First-principles data

Within GGA-PBEsol, B2 InPd is found to have a second-order elastic constant C<sub>44</sub> of 56.18 GPa, a Poisson's ratio (Hill) of 0.386, a v<sub>L</sub> (polycrystal) of 4.106 km s⁻¹, a speed of sound (shear waves, polycrystal) of 1.768 km s⁻¹ and a Θ<sub>D</sub> (elastic) of 230.6 K. cubic SrF2 (Fm-3m) (at 3 GPa) was studied in PET-OMAD-S (machine-learned potential), where its mean atomic volume equals 15.3 Å³ per atom. Experimentally, SrF2 (Fm-3m) at ambient pressure has a volume of 15.54 Å³/atom (diffraction). Al<sub>2</sub>W<sub>3</sub>HfC<sub>2</sub> (P3m1, #156) was studied in PET-OMat-S (machine-learned potential), where its heat of formation equals -0.22 eV per atom. Within PET-OMAD-S (machine-learned potential), Ru<sub>2</sub>VTi (Fm-3m, #225) is found to have a mean atomic volume of 13.6 Å³ per atom. Within PET-OMat-S+D3(BJ) (machine-learned potential), ScCuS2 (P3m1) is found to have a mean atomic volume of 17.6 Å³ per atom. In the lab, it shows a volume of 18.40 Å³/atom (diffraction). Within GGA-PBEsol, InScN<sub>2</sub> (R-3m, #166) ((10-10) biaxial strain, ε = -2.4%) is found to have a bulk modulus B of 225 GPa. Within PET-OMAD-S (machine-learned potential), BaCd3O4 (Pm-3m) is found to have a mean atomic volume of 15.1 Å³ per atom. Zr2CN (P4/mmm) was studied in GGA-PBEsol, where its bulk modulus B equals 254 GPa. Al<sub>2</sub>GaPN<sub>2</sub> (P3m1, #156) was studied in DFT-LDA, where its mean atomic volume equals 13.3 Å³ per atom. Within r²SCAN, Ru<sub>2</sub>AlTi (P4/mmm, #123) is found to have a density of 8.285 g/cm^3, a mean nearest-neighbor separation of 2.617 Å, an a of 3.035 Å, a lattice parameter c of 6.025 Å and an Al-site bond length averaged over the 8 nearest neighbours of 2.611 Å. PdAuSn (I4/mmm) was studied in GGA-PBEsol, where its second-order elastic constant C<sub>33</sub> equals 228.5 GPa, its second-order elastic constant C<sub>44</sub> equals 17.51 GPa, its Poisson's ratio (Hill) equals 0.397, its v<sub>L</sub> (polycrystal) equals 3.640 km s⁻¹, its speed of sound (shear waves, polycrystal) equals 1.506 km s⁻¹ and its Θ<sub>D</sub> (elastic) equals 191.8 K. CuAu-I GaAlAs<sub>2</sub> was studied in GFN1-xTB (tight binding), where its mean atomic volume equals 22.8 Å³ per atom. rock-salt TiC (Fm-3m) was studied in r²SCAN, where its mean atomic volume equals 10.1 Å³ per atom. Experiment gives it a volume of 10.13 Å³/atom (diffraction). Within GGA-PBEsol, B2 AlIr is found to have a bulk modulus B of 248 GPa. Within r²SCAN, body-centered cubic Rb is found to have a density of states within about 0.4 eV of the Fermi energy of 0.838 states/eV per atom. Be (P6<sub>3</sub>/mmc, #194) (+2.4% [0001] uniaxial strain) was studied in MACE-MPA-0 (machine-learned potential), where its energy relative to the unstrained structure equals 3.948 meV/atom and its uniaxial normal stress (compression negative) equals 6.489 GPa. Within r2SCAN+D4, Tl (P63/mmc) (at 1 GPa) is found to have a density of states within about 0.2 eV of the Fermi energy of 0.402 states/eV per atom and a Fermi velocity averaged over the Fermi surface of 11.68 10⁵ m/s. Within GGA-PBEsol, AlInN<sub>2</sub> (R3m, #160) ((0001) biaxial strain, ε = +1%) is found to have an a of 3.331 Å, a lattice parameter c of 16.29 Å, a density of 5.404 g/cm^3, a mean nearest-neighbor separation of 1.957 Å, a shortest Al nearest-neighbour distance of 1.865 Å and a longest Al–X distance (X = first-shell neighbor) of 1.998 Å. Within r²SCAN, L12 Pt<sub>3</sub>Sc (Pm-3m, #221) is found to have an intrinsic resistivity at 300 K of 16.5 μΩ cm. InSb-I (at 4 gigapascals) was studied in GGA-PBEsol, where its mean atomic volume equals 32.1 Å³ per atom. Experimentally, InSb (F-43m) at ambient pressure has a volume of 34.12 Å³/atom (diffraction). Within GGA-PBEsol, TiNb2Al (P4/mmm) is found to have a second-order elastic constant C<sub>13</sub> of 113.0 GPa, a second-order elastic constant C<sub>33</sub> of 241.6 GPa, a second-order elastic constant C<sub>44</sub> of 62.41 GPa, a directionally averaged bare plasma frequency of 4.353 eV, an in-plane Drude plasma frequency of 4.361 eV and a ħω_p,c of 4.337 eV. AgMo3 (Pm-3m) (on the lattice of AgAl3) was studied in GGA-PBE, where its calculated band gap equals 0.00 eV. Ba2BeN2 (I4/mmm) was studied in PET-OMat-S (machine-learned potential), where its heat of formation equals -0.71 eV per atom. Within GGA-PBEsol, Ga<sub>2</sub>PAs (R-3m, #166) (at the lattice parameters of Al<sub>2</sub>PAs) is found to have a ρ<sub>ph</sub>(300 K) in the ab plane of 19.60 μΩ cm, a 300 K lattice-scattering resistivity along c of 19.09 μΩ cm, an electron-phonon coupling parameter of 1.036 and a mean free path l<sub>e</sub> of conduction electrons at 300 K of 4.499 nm. Within GGA-PBE, zinc blende ZnTe is found to have a mean atomic volume of 29.3 Å³ per atom. In the lab, ZnTe (F-43m) shows a volume of 28.08 Å³/atom (diffraction). Al<sub>4</sub>RhIr<sub>3</sub> (Im-3m, #229) was studied in GGA-PBEsol, where its heat of formation equals -0.97 eV per atom. TiHfN<sub>2</sub> (R3m, #160) (at the lattice parameters of HfZrN<sub>2</sub>) was studied in rVV10, where its calculated band gap equals 0.00 eV. ZnSiN<sub>2</sub> (P3m1, #156) ((0001) biaxial strain, ε = +2%) was studied in mBJ, where its hole conductivity effective mass (directional harmonic mean) equals 0.825 mₑ. Within PBEsol+D3(BJ), AuNa<sub>2</sub> (I4/mcm, #140) is found to have a mean atomic volume of 22.7 Å³ per atom. As measured, AuNa2 (I4/mcm) has a volume of 25.31 Å³/atom (diffraction). Within GGA-PBEsol, TiRu2Ga (P4/mmm) (on the lattice of TiRu2Al) is found to have a ρ<sub>ph</sub>(300 K) in the ab plane of 15.97 μΩ cm, a 300 K lattice-scattering resistivity along c of 9.763 μΩ cm, an electron-phonon coupling parameter of 0.299 and a mean free path l<sub>e</sub> of conduction electrons at 300 K of 8.881 nm. antifluorite Li<sub>2</sub>Te (at 4.5 gigapascals) was studied in mBJ, where its calculated E<sub>g</sub>^dir equals 4.730 eV. Within PET-OMAD-S (machine-learned potential), wurtzite CdTe is found to have a mean atomic volume of 34.3 Å³ per atom. When CdTe (F-43m) is measured, the volume is 34.01 Å³/atom (diffraction).